DFT results

Crystal  Symmetry  experiment  Theory  Atomic volume [Å3/atom]
silver(I) dicyanamide  #63  AgC2N3 (Pnma): volume = 14.53 Å³/atom (diffraction)  r2SCAN+D3(BJ)  13.5
BGaP2  #156  -  r2SCAN  15.8